First-principles data

We ran PET-OMAD-S (machine-learned potential) on Ru2YSi2 (space group #139) and found that its C44 is 69.35 GPa, its ν_VRH is 0.290, its polycrystalline longitudinal sound velocity is 5.861 km/s, its shear sound speed (polycrystalline) is 3.190 km/s and its Debye temperature from elastic wave velocities is 418.4 K.

When Sc2SeN (space group P4/mmm) is calculated with PET-OMAD-S (machine-learned potential) (remark: doubtful: the cell and its end members may not have kept one structure), the ScSe–ScN mixing energy (Fm-3m endmembers as reference) is 500.5 meV atom⁻¹.

We ran PBE on L12 Zn3Ti (remark: without LO-TO splitting) and found that its ω_max(Γ) is 249 cm⁻¹.

When MgCaK2F6 (space group #225) is calculated with PET-MAD-S 1.6 (machine-learned potential), the Debye temperature from elastic wave velocities is 448.8 K.

We ran WC on rocksalt boron phosphide and found that its ΔHf is 0.6 eV per atom. Measurements on BP (F-43m) find a formation enthalpy of -115.5 kJ/mol (298 K, fluorine combustion calorimetry).

We ran GW (G0W0 from LDA) on cubic BaF2 (space group Fm-3m) and found that its calculated lowest direct bandgap is 10.11 eV. In experiments on it, the smallest direct gap is 11.0 eV (fluorite, single crystal, Γ15-Γ1 interband transition, above exciton peak, reflection spectra).

We ran PBEsol on AlB2N2P (space group #119) (ε_[100] = -3.6%, uniaxial) and found that its minimum optical phonon frequency ω_min at the Γ point (imaginary modes negative) is 275.2 cm⁻¹, its isotropic average of the lattice thermal conductivity tensor at 300 K is 100.5 W/(m·K), its phonon thermal conductivity perpendicular to the c-axis at 300 K is 111.1 W/(m·K) and its orientation-averaged phonon thermal conductivity at 300 K for isotopically pure material is 104.0 W/(m·K).

We ran r²SCAN on diplatinum silicide (Pt2Si) (space group #139) (ε_biax = +3% in the (001) plane) and found that its minimum optical phonon frequency ω_min at the Γ point (imaginary modes negative) is 156.7 cm⁻¹.

When zincblende zinc(II) selenide ((111) in-plane biaxial strain of +2%, no out-of-plane cell relaxation) is calculated with HSEsol, the calculated lowest direct bandgap is 2.124 eV. As measured, unstrained ZnSe (cubic, F-43m) has a band gap of 2.8 eV.

We ran revTPSS on AgScO2 (space group #194) and found that its hole effective mass mh* harmonically averaged over directions is 1.658 m_0.

When defect chalcopyrite cadmium thiogallate is calculated with PBEsol, the polycrystalline shear modulus in the Voigt-Reuss-Hill approximation is 22.81 GPa, the aggregate Young's modulus Y (VRH) is 57.78 GPa, the C11 is 60.14 GPa, the C12 is 27.10 GPa, the C13 is 34.66 GPa and the C33 is 58.58 GPa.

When silver bismuth disulfide (AgBiS2) (space group #166) is calculated with GLLB-SC, the calculated Eg is 1.3 eV. In experiments on AgBiS2 (cubic distorted rocksalt, Fm-3m), the optical gap is 0.9 eV (bulk).